## ordered Hf₀.₅Ti₀.₅Au (P4mm)
HSE results
average volume per atom: 18.1 Å³ per atom

## Pd₄PtAg₄ (I4/mmm), +1% [001] uniaxial strain
HSE results
average volume per atom: 16.0 Å³ per atom

## ordered Si₀.₅Ge₀.₅ (P3̄m1), (0001) in-plane biaxial strain of -0.75%
PET-OMat-S (machine-learned potential) results
average volume per atom: 21.7 Å³ per atom

## SC16 gallium arsenide (Pa3̄), (111) in-plane biaxial strain of +0.75%
bond-order (force field) results
average volume per atom: 20.7 Å³ per atom
lab value: unstrained GaAs (F-43m): volume = 22.59 Å³/atom (diffraction)

## GeSi₁₁ (Pmm2)
GGA-PBEsol results
average volume per atom: 20.3 Å³ per atom

## CaZr2Pt2 (I4/mmm)
PET-OMAD-S (machine-learned potential) results
average volume per atom: 22.6 Å³ per atom

## AuIn3As2Te2 (P-4m2), at 2 GPa
OFR2 results
average volume per atom: 29.3 Å³ per atom

## ordered In₀.₂Ga₀.₆Al₀.₂As₀.₄Sb₀.₆ (Cm)
HSE results
average volume per atom: 27.5 Å³ per atom

## LiSc₂TaO₆ (R3), (0001) in-plane biaxial strain of +1.5%
WC results
average volume per atom: 11.6 Å³ per atom

## Hf2GeN4 (P-3m1)
r²SCAN results
average volume per atom: 13.7 Å³ per atom

## NaCl-type tin selenide
DFT-LDA results
average volume per atom: 25.6 Å³ per atom
lab value: volume = 27.27 Å³/atom (diffraction)

## IrRhAgGa (F-43m)
r²SCAN results
average volume per atom: 14.6 Å³ per atom

## Ba₂ZnTe₂F₂ (P4̄m2)
DFT-LDA results
average volume per atom: 25.0 Å³ per atom

## CuGePTe (R3m)
r2SCAN+D3(BJ)-ATM results
average volume per atom: 22.8 Å³ per atom

## Rb₃TlCl₄ (I4/mmm), (100) in-plane biaxial strain of +1.5%
rev-vdW-DF2 results
average volume per atom: 36.3 Å³ per atom

## stannite-type Cu₂ZnSiTe₄, (100) in-plane biaxial strain of +2.4%
HISS+SOC results
average volume per atom: 27.2 Å³ per atom